Computed values

| Crystal | Space group | Case | Functional | Remark | Result | measured |
|---|---|---|---|---|---|---|
| InMo6S8 | R-3 | - | r2SCAN meta-GGA | - | lattice constant a (hexagonal axes) 9.401 Å; lattice constant c (hexagonal axes) 10.928 Å | - |
| wurtzite GaN with Lu on 16.7% of the cation sites | - | (0001) film at -2% biaxial strain, one quasi-random Ga40Lu8N48 cell | DFT-LDA | not checked against measurements | lattice constant a 3.173 Å; lattice constant c 5.272 Å | - |
| wurtzite AlN with Zn on 2.08% of the cation sites and O on 2.08% of the anion sites | - | stress-free, one quasi-random Al47ZnN47O cell | DFT-LDA | not checked against measurements | lattice constant a 3.090 Å; lattice constant c 4.949 Å | - |
| cubic zinc-blende AlN with 4.17% of the cations substituted by Zn and 4.17% by Ti | - | fully relaxed, single Al44Zn2Ti2N48 SQS | r2SCAN+rVV10 | not checked against measurements | lattice constant a 4.384 Å | - |
| TiO2 (anatase) | - | (100)-oriented film under 0% biaxial strain, space group I41/amd, axes of the ideal anatase cell | DFT-LDA | not checked against measurements | lattice constant a 3.742 Å; lattice constant b 3.742 Å; lattice constant c 9.461 Å; volume per formula unit 33.13 Å³ | - |
| rutile TiO2 supercell (8 formula units) with 1 Zn and 1 W substituting for Ti atoms | - | most stable configuration found, cell and ions fully relaxed, P1 symmetry, ideal rutile axes (a ≤ b) | DFT (PBEsol) | not checked against measurements; functionals give different space groups | lattice constant a 4.625 Å; lattice constant b 4.625 Å; lattice constant c 2.966 Å; volume per formula unit 31.72 Å³; largest deviation of a cell angle from 90° 0.9 degrees | - |
| tantalum dihydride (TaH2) | Fm-3m | - | DFT (PBEsol) | - | lattice constant a 4.493 Å | - |
| polar orthorhombic (Pca21) ZrO2 with La on 12.5% of the cation sites and compensating vacancies on 3.12% of the O sites | - | (001)-oriented film at +2% biaxial strain, single Zr28La4O62 special quasirandom structure | DFT-LDA | not checked against measurements; the polar phase is strongly distorted | lattice constant a 5.308 Å; lattice constant b 5.195 Å; lattice constant c 5.073 Å | - |
| polar orthorhombic (Pca21) HfO2 with Se on 6.25% of the anion sites | - | Hf32O60Se4 cell at its equilibrium lattice parameters | r2SCAN+rVV10 | not checked against measurements | lattice constant a 5.297 Å; lattice constant b 5.121 Å; lattice constant c 5.108 Å | - |
| Pca2₁ ZrO2 with La on 6.25% and W on 3.12% of the cation sites | - | fully relaxed, single Zr29La2WO64 SQS | r2SCAN+rVV10 | not checked against measurements | lattice constant a 5.300 Å; lattice constant b 5.102 Å; lattice constant c 5.119 Å | - |
| zinc blende GaN with Nd on 4.17% of the cation sites | - | stress-free, one quasi-random Ga46Nd2N48 cell | DFT-LDA | not checked against measurements | lattice constant a 4.495 Å | - |
| layered hexagonal (held flat) Al0.67Sc0.33N with La on 4.17% of the cation sites | - | stress-free, one quasi-random Al30Sc16La2N48 cell | r2SCAN+rVV10 | not checked against measurements | lattice constant a 3.465 Å; lattice constant c 4.376 Å | - |
| Hf-alloyed CaTiO3 perovskite with 6 Hf on the Ti sublattice per 8 formula units | - | P1, one SQS, σ_ij = 0, pseudocubic frame with a ≤ b ≤ c | r2SCAN+rVV10 | not checked against measurements | lattice constant a 3.926 Å; lattice constant b 3.936 Å; lattice constant c 3.961 Å; volume per formula unit 61.17 Å³; mean bond angle at the anions that join octahedra 147.6 degrees; largest deviation of a cell angle from 90° 1.8 degrees | - |
| wurtzite Al0.75Sc0.25N with Mg on 4.17% of the cation sites and Hf on 4.17% of the cation sites | - | stress-free, one quasi-random Al32Sc12Hf2Mg2N48 cell | DFT-LDA | not checked against measurements | lattice constant a 3.238 Å; lattice constant c 4.938 Å | - |
| CaAu2 | Imma | axes a < b < c | r2SCAN meta-GGA | - | lattice constant a 4.597 Å; lattice constant b 7.079 Å; lattice constant c 8.245 Å | a = 4.6, b = 7.085, c = 8.055 Å (diffraction, on the paper's own axes) |
| polar orthorhombic (Pca21) Hf0.5Zr0.5O2 with Ba on 3.12% of the cation sites and compensating vacancies on 1.56% of the O sites | - | (001) film at -2% biaxial strain, one quasi-random Zr16Hf15BaO63 cell | DFT (PBEsol) | not checked against measurements | lattice constant a 5.157 Å; lattice constant b 4.936 Å; lattice constant c 5.154 Å | - |
| Mg-Hf co-doped wurtzite GaN with 8.33% Mg and 8.33% Hf on the cation sites | - | (0001)-oriented film at 0% biaxial strain, single Ga40Mg4Hf4N48 special quasirandom structure | r2SCAN+rVV10 | not checked against measurements | lattice constant a 3.229 Å; lattice constant c 5.189 Å | - |
| cubic Laves phase HfW2 | - | - | r2SCAN meta-GGA | - | lattice constant a 7.586 Å | a = 7.599 Å (diffraction) |
| polar orthorhombic (Pca21) HfO2 with La on 6.25% of the cation sites and compensating vacancies on 1.56% of the O sites | - | (001)-oriented film at -1% biaxial strain, single Hf30La2O63 special quasirandom structure | DFT (PBEsol) | not checked against measurements | lattice constant a 5.206 Å; lattice constant b 4.993 Å; lattice constant c 5.123 Å | - |
| Al-substituted rutile TiO2 (8-f.u. supercell, 2 Al_Ti, 1 oxygen vacancy) | - | film orientation: (101), in-plane lattice: clamped to IrO2, space group: P1, configuration: lowest in energy found, axes: ideal rutile cell | r2SCAN+rVV10 | not checked against measurements | lattice constant a 4.589 Å; lattice constant b 4.474 Å; lattice constant c 2.958 Å; volume per formula unit 30.36 Å³; largest deviation of a cell angle from 90° 1.7 degrees | - |
| Zn-Hf co-doped wurtzite Al0.75Sc0.25N with 4.17% Zn and 4.17% Hf on the cation sites | - | fully relaxed, single Al32Sc12Hf2Zn2N48 SQS | r2SCAN meta-GGA | not checked against measurements | lattice constant a 3.251 Å; lattice constant c 5.028 Å | - |
| TiO2 in the rutile structure with Te occupying 1 of the Ti sites in 16 formula units | - | stress-free, space group Cm, the ideal rutile cell's axes a ≤ b | DFT (PBEsol) | not checked against measurements | lattice constant a 4.614 Å; lattice constant b 4.614 Å; lattice constant c 2.970 Å; volume per formula unit 31.61 Å³; largest deviation of a cell angle from 90° 0.1 degrees | - |
| rs-Ga0.75Sc0.25N with 12.5 cation% B | - | fully relaxed, single Ga30Sc12B6N48 SQS | r2SCAN+rVV10 | not checked against measurements | lattice constant a 4.311 Å | - |
| TiO2 in the rutile structure with Sn occupying 1 of the Ti sites in 8 formula units | - | (110)-oriented film under -2% epitaxial strain, C2/m symmetry, axes of the ideal rutile cell, a ≤ b | DFT (PBEsol) | not checked against measurements | lattice constant a 4.613 Å; lattice constant b 4.613 Å; lattice constant c 2.914 Å; volume per formula unit 30.99 Å³; largest deviation of a cell angle from 90° 1.8 degrees | - |